DFT results

Task: estimate the r2SCAN+U result for Mg₂VO₃ [C2/m].
Answer: ΔE_f -2.7 eV atom⁻¹

Q: What does r2SCAN+rVV10 give for NiCN₂ [Pnnm]?
A: The ΔE_f is 0.1 eV atom⁻¹.

Q: What does HSE06 hybrid DFT give for NiBr₄ [P3̄m1]?
A: The computed minimum direct band gap is 1.64 eV.

Q: What does r2SCAN+U give for Mg₂NiCo₂O₅ [I4/mmm]?
A: The ΔE_f is -2.0 eV atom⁻¹.

As measured, LiFeO2 (alloy, Fm-3m) has a formation enthalpy of -750.7 kJ/mol (solution calorimetry).
Q: What does r2SCAN+U give for LiFeO₂ [Pnnm]?
A: The ΔE_f is -1.9 eV atom⁻¹.

Task: estimate the r2SCAN meta-GGA result for Ba2CdO2S [R3m].
Answer: ρ 5.37 g/cm^3, decomposition energy (negative if stable) 29 meV per atom and atomization energy per atom 4.45 eV atom⁻¹

As measured, Al4C3 (R-3m) has a density of 2.95 g/cm³ (hexagonal, 298 K).
Q: What does DFT (PBE) give for rhombohedral Al₄C₃?
A: The ρ is 2.93 g/cm^3, the decomposition energy (negative if stable) is -90 meV per atom and the atomization energy per atom is 5.42 eV atom⁻¹.

Task: estimate the r2SCAN meta-GGA result for K2FeIO6 [R-3m].
Answer: cell volume per atom 13 Å³ per atom

Q: What does DFT (PBEsol) give for Ti₂Te [C2/m]?
A: The cell volume per atom is 20 Å³ per atom.

Q: What does r2SCAN meta-GGA give for CuSbF₆ [R3̄]?
A: The cell volume per atom is 15 Å³ per atom.

Q: What does DFT (PBE) give for Y₂Ta₂WSi₄ [P2₁/c] (treated as non-magnetic)?
A: The ΔE_f is -0.7 eV atom⁻¹.

Task: estimate the r2SCAN meta-GGA result for MnGa2 [P4/mmm].
Answer: total magnetic moment per atom 0.0 μB/atom

Task: estimate the r2SCAN+rVV10 result for Lu2CSe [R-3m].
Answer: cell volume per atom 18 Å³ per atom

As measured, SnTaS2 (P63/mmc) has a density of 7.31 g/cm³ (density from cell, neutron powder diffraction).
Q: What does HSEsol give for SnTaS₂ [P6₃/mmc]?
A: The ρ is 7.47 g/cm^3 and the decomposition energy (negative if stable) is -1 meV per atom.

When ZrOS (P213) is measured, the density is 4.87 g/cm³ (cubic).
Q: What does DFT (PBE) give for cubic ZrOS?
A: The ρ is 4.88 g/cm^3, the decomposition energy (negative if stable) is -17 meV per atom and the atomization energy per atom is 6.64 eV atom⁻¹.

Q: What does r2SCAN meta-GGA give for Zr₄PtSi₂ [Cmmm]?
A: The ρ is 7.77 g/cm^3, the decomposition energy (negative if stable) is 239 meV per atom, the atomization energy per atom is 6.17 eV atom⁻¹ and the electronic density of states at the Fermi level N(E_F) is 0.65 per eV per atom.

Q: What does r2SCAN+rVV10 give for YInS₂ [R3̄m]?
A: The ΔE_f is -1.6 eV atom⁻¹.

Q: What does r2SCAN+U give for K₂ZnNiF₆ [P4/mmm]?
A: The cell volume per atom is 13 Å³ per atom.

Q: What does DFT (PBEsol) give for Pb₂Th₅O₁₂ [C2/m]?
A: The cell volume per atom is 16 Å³ per atom.

When SrGe2 (P-3m1) is measured, the volume is 25.11 Å³/atom (diffraction).
Task: estimate the r2SCAN meta-GGA result for SrGe₂ [Imma].
Answer: cell volume per atom 26 Å³ per atom

Task: estimate the DFT (PBE) result for K2NaYF6 [Fm-3m].
Answer: ρ 2.87 g/cm^3, decomposition energy (negative if stable) 28 meV per atom and atomization energy per atom 4.70 eV atom⁻¹

Task: estimate the G0W0@r2SCAN result for (NH₄)₂(Br₃)Br [P222₁].
Answer: computed difference between the direct and fundamental G0W0 band gaps without excitonic effects 0.00 eV

Task: estimate the r2SCAN meta-GGA result for ZrPtAl [P6̄m2].
Answer: ΔE_f -1.0 eV atom⁻¹

Q: What does DFT (PBEsol) give for KHgAu(CN)3 [C2/m]?
A: The total magnetic moment per atom is 0.0 μB/atom.

Task: estimate the DFT (PBE) result for CsFe₂S₂ [I4/mmm].
Answer: cell volume per atom 19 Å³ per atom

Q: What does DFT (PBE) give for FeRhSb [F4̄3m]?
A: The ρ is 8.36 g/cm^3, the decomposition energy (negative if stable) is 212 meV per atom, the atomization energy per atom is 4.54 eV atom⁻¹ and the electronic density of states at the Fermi level N(E_F) is 1.09 per eV per atom.

Q: What does r2SCAN+D4 give for P₂H₄S [Cmcm]?
A: The ρ is 1.52 g/cm^3 and the decomposition energy (negative if stable) is 32 meV per atom.

Q: What does DFT (PBE) give for Cs₂CrCl₄ [Cmce]?
A: The cell volume per atom is 33 Å³ per atom.

Q: What does r2SCAN meta-GGA give for LiInS₂ [Pm]?
A: The ε(0) is 8.

Q: What does r2SCAN meta-GGA give for RbYMgF₆ [F4̄3m]?
A: The cell volume per atom is 16 Å³ per atom.

Task: estimate the DFT (PBE) result for Ti₃MoC₂Se₂ [P3m1].
Answer: ΔE_f -0.8 eV atom⁻¹

Task: estimate the r2SCAN+rVV10 result for HgBrCl [P2₁/c].
Answer: total magnetic moment per atom 0.0 μB/atom